Crystal	Space group	Case	Functional	Remark	Result	lab value
GaS	R-3m, #166	-	PET-OMAD-S+D3(BJ) (machine-learned potential)	-	average volume per atom 20.2 Å^3/atom	GaS (P63/mmc): volume 21.57 Å³/atom (diffraction)
SrNiPdSn	P-6m2	-	BEEF-vdW	-	DOS near EF (about ±0.2 eV) 0.602 states/eV per atom	-
HNiOCl	Cm, #8	spins parallel	DFT-HSE06	-	magnetic moment per atom 0.50 μB per atom	-
BaFeS2O8	P-3m1	+0.75% uniaxial strain along [0001]	DFT-PBEsol	-	magnetic moment per atom 0.33 μB per atom	-
InGaNAs	Cm	-	PET-OMat-S (machine-learned potential)	-	Debye temperature ΘD from the average sound velocity 314.7 K	-
Mn3Pd4In	I4/mmm	-	PET-OMat-S (machine-learned potential)	not the ground state	GH 37.54 GPa; VRH Young's modulus 102.2 GPa; c11 174.3 GPa; c12 70.25 GPa; c13 120.5 GPa; c33 147.9 GPa	-
Ge2S3H2	R-3, #148	+0.75% biaxial strain in the (0001) plane	r2SCAN+D3(BJ)	-	average volume per atom 20.5 Å^3/atom	-
SiGe7	P-4m2	-1.5% uniaxial strain along [001]	GFN1-xTB (tight binding)	-	average volume per atom 23.9 Å^3/atom	-
TaW7	P4/mmm	-	DFT-PBEsol	-	average volume per atom 15.9 Å^3/atom	-
CsLiIn4Bi2	P3m1, #156	-	DFT-r2SCAN	-	DOS near EF (about ±0.2 eV) 0.325 states/eV per atom	-
Ti3MoCoAl5	P4mm, #99	-	PET-OMat-S (machine-learned potential)	-	compression modulus 126 GPa	-
Ca8Co	Fm-3m, #225	-1.5% uniaxial strain along [110]	DFT-r2SCAN	-	average volume per atom 38.1 Å^3/atom	-
ordered Mg0.4Zn0.6S	I-4m2, #119	on the lattice of Mg2Cd3S5	DFT-r2SCAN	-	conduction-band effective mass 0.21 m0	-
Co3Pt3Cu	Cm, #8	+2.25% shear strain between [001] and [010]	DFT-PBEsol	-	⟨dNN⟩ 2.539 Å; shortest Cu nearest-neighbour distance 2.523 Å; maximum first-shell Cu–neighbour separation r_max 2.724 Å	-
Mg3In2Ge3	Immm, #71	on the lattice of Mg3In2Sn3	DFT-r2SCAN	doubtful: a control may not isolate what it is meant to, or may not be quite as described	DOS near EF (about ±0.2 eV) 0.467 states/eV per atom	-
MgSb2O6	C2/m, #12	-	DFT-PBEsol	without LO-TO splitting	highest-frequency Γ mode without LO–TO splitting 793 cm⁻¹	-